First-principles data

crystal & symmetry & system & method & remark & result & experiment \\
\hline
AgBiCl₄ & - & nanosheet & PBE & - & ionization energy 6.56 eV & - \\
Sn₂S₂SeTe & P3m1, No. 156 & - & PBE+D3(BJ) & - & ΔHf -0.16 eV atom⁻¹ & - \\
Si₂CO₆ & C2, No. 5 & -1.5% biaxial strain in the (001) plane & PBE0@PBE & - & calculated energy band gap 9.30 eV & - \\
HfTi₃Si₂Ge₂ & Pm, No. 6 & -1.5% biaxial strain in the (001) plane & PBE & - & calculated energy band gap 0.00 eV & - \\
PbSi2N4 & Cc & - & GFN1-xTB (tight binding) & without LO-TO splitting & highest optical phonon frequency at Γ 929 cm^-1 & - \\
BaWP₂O₈ & C2/m, No. 12 & - & PBEsol & - & crystal density 4.941 g/cc; mean nearest-neighbour (NN) spacing 1.681 Å; lattice parameter along the a axis 8.402 Å; length of lattice vector b 5.304 Å; unit-cell parameter c 7.727 Å; conventional-cell β 93.88 degrees & - \\
Mg3Cd3S5Se & P3m1 & - & PBE & - & hole effective mass (harmonic mean over directions) 0.546 m_0; arithmetic mean of the Voigt and Reuss shear moduli 17.67 GPa; Young's modulus (Voigt–Reuss–Hill average) 47.69 GPa; C11 78.08 GPa; C12 43.80 GPa & - \\
hcp Cu & - & -0.8% biaxial strain in the (0001) plane & r²SCAN+rVV10 & - & mean atomic volume 11.3 Å^3/atom & unstrained Cu (Fm-3m): volume 11.81 Å³/atom (diffraction) \\
LaB₆ & Pm3̄m, No. 221 & - & PBEsol & - & mean atomic volume 10.1 Å^3/atom & volume 10.26 Å³/atom (diffraction) \\
BN & P-6m2 & - & rev-vdW-DF2 & - & mean atomic volume 8.8 Å^3/atom & BN (F-43m): volume 5.91 Å³/atom (diffraction) \\
HfV₂O₆ & C222, No. 21 & - & rev-vdW-DF2 & - & calculated energy band gap 0.00 eV & - \\
NaH₂Sb₃O₉ & P1̄, No. 2 & - & PBEsol & - & electron effective mass 0.40 m_0 & - \\
Ba₃GeS₄ & Pm3̄m, No. 221 & - & PBEsol & - & bulk modulus B 49 GPa & - \\
ordered AlAs₀.₂₅P₀.₇₅ & P4̄3m, No. 215 & - & GFN1-xTB (tight binding) & - & arithmetic mean of the Voigt and Reuss shear moduli 35.77 GPa; Young's modulus (Voigt–Reuss–Hill average) 91.61 GPa; C11 101.2 GPa; C12 53.90 GPa; C44 47.23 GPa; VRH Poisson's ratio 0.281 & - \\
YAlS₃ & R3̄c, No. 167 & at 2.5 GPa & PBEsol & - & mean atomic volume 18.5 Å^3/atom & - \\
K₂TaSbO₆ & Fm3̄m, No. 225 & - & r2SCAN & - & ΔHf -2.34 eV atom⁻¹ & - \\